DFT results

- Ta3Hf2ZrSb2 in Pm: SevenNet-0 (machine-learned potential) volume 20.0 Å³ per atom
- Pb2SeSO6 in Pm, -1% biaxial strain in the (010) plane: SevenNet-0 (machine-learned potential) volume 15.9 Å³ per atom
- Ga3B2As5 in R3m: PBEsol volume 18.9 Å³ per atom
- Cs2LiBiI6 in P4/mmm: PBEsol volume 44.2 Å³ per atom
- PtAgCuAl in Pmmm, +2% biaxial strain in the (001) plane: LDA volume 14.1 Å³ per atom
- GaBP2 in P3m1: PBE volume 16.0 Å³ per atom
- LaCu4Ni in Cmmm, -2% biaxial strain in the (001) plane: PBEsol volume 14.5 Å³ per atom
- ordered Si0.5Ge0.5 in I-4m2: r2SCAN volume 21.5 Å³ per atom
- ScAl3C3 in P63/mmc, +1% uniaxial strain along [0001]: PBEsol volume 11.6 Å³ per atom [observed: unstrained ScAl3C3 (P63/mmc): volume = 11.68 Å³/atom (diffraction)]
- ordered ZnTe0.25Se0.75 in P-43m: PBEsol volume 23.8 Å³ per atom
- Ti8C5 in R-3m, -0.75% uniaxial strain along [0001]: PBE volume 12.4 Å³ per atom
- B2 MgAg in Pm-3m, at 12 GPa: PET-OMat-S (machine-learned potential) volume 16.1 Å³ per atom [observed: MgAg (Pm-3m) at ambient pressure: volume = 18.16 Å³/atom (diffraction)]
- Au10InBi in C2, -1.5% biaxial strain in the (100) plane: PBEsol volume 18.2 Å³ per atom
- high-temperature clinoenstatite (MgSiO3) in C2/c, at 2.5 GPa: PBEsol volume 10.6 Å³ per atom [observed: MgSiO3 (Pbca) at ambient pressure: volume = 10.41 Å³/atom (diffraction)]
- GeSi2O6 in C222, at 3 GPa: PET-OMAD-S (machine-learned potential) volume 14.3 Å³ per atom
- vanadium(III) nitride in P6_3/mmc: LAK volume 8.7 Å³ per atom [observed: VN (Fm-3m): volume = 8.79 Å³/atom (diffraction)]
- AuAg2Sn in Fm-3m: PBEsol volume 18.5 Å³ per atom
- lanthanum aluminum germanide in I4_1md: PBE volume 23.6 Å³ per atom [observed: volume = 23.23 Å³/atom (diffraction)]
- Mg5STe4 in I4/mmm: PBE volume 25.1 Å³ per atom
- ordered HgS0.5Te0.5 in P-4m2, +0.5% biaxial strain in the (001) plane: r2SCAN volume 30.7 Å³ per atom
- AuInNI in R3m: rev-vdW-DF2 volume 21.6 Å³ per atom
- ordered Ga0.25Sc0.75N in P-43m: PBEsol volume 13.5 Å³ per atom
- Co2NiSi2 in P-4c2: PBE volume 12.1 Å³ per atom
- 3C-metallic silver: SevenNet-0 (machine-learned potential) volume 18.1 Å³ per atom [observed: volume = 17.05 Å³/atom (293 K, diffraction)]
- InGaPSb in P3m1, -2.4% biaxial strain in the (0001) plane: PBE+D3(BJ) volume 26.1 Å³ per atom
- beta-HGaO2 in Pmn21: r2SCAN volume 7.9 Å³ per atom [observed: HGaO2 (Pnma): volume = 8.19 Å³/atom (diffraction)]
- Li2GaAlGe2 in F-43m: PET-OMat-S (machine-learned potential) volume 18.2 Å³ per atom
- cubic BaSnO3 in Pm-3m: r2SCAN volume 14.2 Å³ per atom [observed: volume = 13.87 Å³/atom (diffraction)]
- AgCuAl in I4mm, at 16 GPa: PBE+rVV10L volume 13.1 Å³ per atom
- ordered Sn0.125Si0.375Ge0.5 in R3m, -3.6% biaxial strain in the (10-10) plane: GFN1-xTB (tight binding) volume 23.2 Å³ per atom
- titanium(IV) bromide in C2/c, +2.4% biaxial strain in the (001) plane: PBE+D3(BJ) volume 30.2 Å³ per atom [observed: unstrained TiBr4 (Pa-3): volume = 35.67 Å³/atom (diffraction)]
- CoPtGeSi in P2_1: r2SCAN volume 13.5 Å³ per atom